Ge11Si (P1, triclinic), Sb on the Ge site (Sb_Ge) (site 3 of 11), 1 in every 22 substituted by PET-MAD-S 1.6 (machine-learned potential) => energy of substitution 0.71 eV
ordered Ta0.5Nb0.5Ru (P2/m, monoclinic) by rev-vdW-DF2 => electronic DOS in a window of about ±0.2 eV centered on the Fermi energy 0.554 states/eV per atom
(110)-oriented B1 AlN surface, slab thickness = 4.3 Å by DFT-HSE06 => computed Eg^dir 0.826 eV [experimental value: AlN (F-43m): smallest direct gap 5.93 eV (film, spectroscopic ellipsometry)]
MoB-type WB by rev-vdW-DF2 => electronic DOS in a window of about ±0.4 eV centered on the Fermi energy 0.313 states/eV per atom
Na2CoSnO4 (C2/m), (010) surface, 4.7 Å film by DFT-r2SCAN => magnetic moment per atom 0.46 μB per atom
cubic Sr2NiWO6 (Fm-3m) by DFT-PBE => V/N 12.6 Å³/atom [experimental value: Sr2NiWO6 (I4/m): volume 12.22 Å³/atom (diffraction)]
(110)-oriented inverse Heusler Fe2NiSi surface, slab thickness = 7.9 Å by DFT-PBEsol => vacuum work function 4.88 eV
MnCuInAl (P4mm, tetragonal) by DFT-PBE => electronic DOS in a window of about ±0.2 eV centered on the Fermi energy 0.429 states/eV per atom, mean Fermi velocity ⟨vF⟩ 4.300 10⁵ m/s, spin polarisation in the vicinity of the Fermi level -5.66 %, maximum site-projected spin moment 2.733 μB
(010)-oriented CoNiGeSi surface (Pmc21, orthorhombic), slab thickness = 17.4 Å by DFT-PBE => vacuum work function 4.25 eV
HfSSe (C2/m, monoclinic), free-standing 2D crystal, N = 3 layers by r2SCAN+D3(BJ) => cleavage energy Ecl 0.34 J/m^2
(111)-oriented vacancy-ordered double perovskite Rb2TiCl6 surface, slab thickness = 11.8 Å by HSEsol => conduction band minimum below the vacuum level 4.18 eV
ordered Sc0.5In0.5N (R-3m, rhombohedral), Ti on the In site (Ti_In), 14.3% titanium-substituted, +1.6% equibiaxial strain in (0001) ∥ cubic {111} by DFT-PBEsol => a-axis length 3.300 Å, unit cell dimension c 15.28 Å, mean dopant-site bond length (CN = 6) 2.203 Å, volume change per atom -0.859 %
SiTe2, neutral Si-on-Te antisite (Si_Te) in a sheet, cell size N_atoms = 36 by DFT-PBE => z_max − z_min of the atomic positions 3.587 Å, average outward displacement of the defect's nearest neighbors -0.127 Å, largest host-atom relaxation distance 0.383 Å
rutile GeO2 (P42/mnm), (001) surface, 7.3 Å film by DFT-PBEsol (remark: doubtful: it includes the strain energy of another functional's geometry) => surface energy γ 2.37 J/m^2
H2CdO2, P on the O site (P_O) in a sheet, doped with 25% phosphorus by RPBE (remark: doubtful) => vacuum work function 2.50 eV
ordered Cd0.5Zn0.5O (P3m1, trigonal), neutral O vacancy (V_O) (next to 4 Zn), 32-atom supercell, referenced to the pure elements by PBEsol+D3 (remark: doubtful: it includes the strain energy of another functional's geometry) => ΔEf 4.52 eV